| Formula | Space group | Case | Functional | Remark | Result | observed |
|---|---|---|---|---|---|---|
| N₂NbTi | C2/m, #12 | - | DFT (PBEsol) | - | V/N 10 Å^3/atom | - |
| Pd3Ni5Si8 | Cm | -1.5% uniaxial strain along [001] | DFT-LDA | - | density of states within about 0.4 eV of the Fermi energy 0.262 states/eV per atom; E(ε) − E(0) 1.720 meV atom⁻¹; uniaxial stress σ (positive in tension) -2.968 GPa | - |
| CuLaO₃Rb | Imm2, #44 | - | revTPSS | - | calculated band gap 0.0 eV | - |
| tin tetrachloride | C2/c, #15 | - | PBE+D3(BJ) | doubtful | V/N 28 Å^3/atom | - |
| rock-salt yttrium phosphide | - | - | DFT (PBE) | - | theoretical density 4.371 g/cm^3; average nearest-neighbor distance 2.834 angstrom; unit-cell parameter a 5.669 angstrom; mean bond length between the Y site and its 6 nearest neighbours 2.834 angstrom | density = 4.32 g/cm³ (X-ray), a = 5.661 Å (NaCl type) |
| ordered Mg₀.₅Zn₀.₅O | P3m1, #156 | - | vdW-DF-cx | - | V/N 12 Å^3/atom | - |
| scheelite-type calcium molybdate | I4₁/a, #88 | (001) biaxial strain, ε = -0.5% | HSE06@PBE | - | calculated Eg^dir 5.264 eV | unstrained CaMoO4 (tetragonal scheelite, I41/a): band gap = 4.5 eV (single crystal, optical absorption) |
| tin carbide | P6₃mc, #186 | (0001) biaxial strain, ε = +1% | HSE06@PBE | - | calculated Eg^dir 1.490 eV | - |
| FeNi | P4/nmm, #129 | (110) biaxial strain, ε = +2% | WC | - | net spin moment 1.5 μ_B/atom | unstrained Fe0.5Ni0.5 (alloy, Fm-3m): saturation moment per atom = 1.65 μB (magnetisation) |
| Co₉Fe | Amm2, #38 | uniaxial strain ε = -2% along [010] | DFT (PBE) | - | net spin moment 1.7 μ_B/atom | - |
| tungsten disulfide | P6₃/mmc, #194 | +2% biaxial strain parallel to (0001), zero out-of-plane strain | PBE0@PBE | - | calculated band gap 2.0 eV | unstrained WS2 (2H, P63/mmc): band gap = 1.35 eV |
| CoIr | R-3m, #166 | - | DFT (PBE) | - | density of states within about 0.2 eV of the Fermi energy 1.339 states/eV per atom; average Fermi velocity 4.131 10⁵ m/s; spin polarization around the Fermi energy -12.52 %; maximum site-projected spin moment 1.537 Bohr magnetons | - |